DFT results

| Compound | Symmetry | System | Functional | Remark | Result | measured |
|---|---|---|---|---|---|---|
| cubic double perovskite Sr2NiWO6 | - | - | SevenNet-l3i5 (machine-learned potential) | - | cell volume per atom 13 A^3/atom | Sr2NiWO6 (I4/m): volume 12.22 Å³/atom (diffraction) |
| BaPbZr2O6 | P4/mmm | - | GGA-PBEsol | - | crystallographic density Dx 7.148 g/cm³; mean distance to the closest neighbouring atom 2.251 Å; cell length a 4.168 Å; unit-cell parameter c 8.330 Å; mean distance d_avg of the 12 nearest atoms from the Pb site 2.941 Å | - |
| Li3SbS4 | I-43m | - | LDA | - | CBM effective mass 0.97 m_e | - |
| AlCl3 | - | sheet, +2% biaxial strain in its plane | r²SCAN | - | E_vac − E_CBM 2.1 eV | - |
| Cr5ZnAs3 | P-3c1 | - | GGA-PBE | - | cell volume per atom 14 A^3/atom | - |
| zinc-blende CdTe | - | -0.8% uniaxial strain parallel to [001] | r²SCAN | - | cell volume per atom 35 A^3/atom | unstrained CdTe (F-43m): volume 34.01 Å³/atom (diffraction) |
| Ba3Ti2O7 | Fmm2 | +2% biaxial strain in the (001) plane, other dimensions held | GGA-PBEsol | - | strain energy 8.803 meV per atom; mean in-plane normal stress in the tension-positive convention 5.018 GPa | - |
| TaNbV2O10 | Pm | - | revPBE | - | theoretical bandgap 1.5 eV | - |
| SnGeSi2O8 | P1 | -1.5% biaxial strain in the (001) plane | r²SCAN | - | longest Ge–neighbour distance in the first coordination sphere 1.754 Å; lattice strain Δd/d0 of the (001) planes 0.620 % | - |
| Hf3Si3N8 | R-3m | - | PET-OMAD-S (machine-learned potential) | - | bulk modulus 244 GPa | - |
| CdHgCa2S4 | P3m1 | - | r²SCAN | - | bulk modulus 48 GPa | - |
| AlB6N7 | Fmm2 | at 1 GPa | LDA | - | CBM effective mass 0.51 m_e | - |
| ordered Cr2S1.5Se1.5 | R3 | -0.8% uniaxial strain parallel to [0001] | r²SCAN | - | net magnetic moment μ 0.0 μB/atom | - |
| C40 NbSi2 | P6422 | - | PBE+rVV10L | - | cell volume per atom 15 A^3/atom | volume 14.60 Å³/atom (diffraction) |
| NbNF | Cmmm | - | PET-MAD-S 1.6 (machine-learned potential) | - | cell volume per atom 13 A^3/atom | - |
| MgCu2GeTe4 | I-4 | - | GGA-PBE | - | cell volume per atom 29 A^3/atom | - |
| Sc2GaAlN4 | Cm | - | GGA-PBE | - | cell length a 10.22 Å; b 3.084 Å; unit-cell parameter c 5.360 Å; crystallographic density Dx 4.830 g/cm³; mean distance to the closest neighbouring atom 2.122 Å; β (conventional cell) 99.18 degrees | - |
| Cd3In | Immm | -0.8% uniaxial strain parallel to [100] | PBE+D3(BJ) | doubtful | strain energy 0.316 meV per atom | - |
| Zn2HfSnO6 | P21/c | -1.5% biaxial strain parallel to (010) | GGA-PBEsol | - | CBM effective mass 0.27 m_e | - |
| PtIrSi | F-43m | - | GGA-PBEsol | - | formation energy 0.0 eV atom⁻¹ | - |
| ordered AlP0.5Sb0.5 | P-4m2 | - | GGA-PBEsol | - | formation energy -0.3 eV atom⁻¹ | - |
| L12 CuNi3 | - | - | SevenNet-0 (machine-learned potential) | without LO-TO splitting | top zone-centre optical mode 262 cm-1 | - |
| ordered Sn0.5Ge0.5Se | P4/mmm | - | LDA | - | cell volume per atom 24 A^3/atom | - |
| hcp Ni | P63/mmc | -1.6% biaxial strain parallel to (11-20) | GGA-PBEsol | - | lowest optical phonon frequency at Γ (imaginary shown as negative) 146.6 cm-1 | - |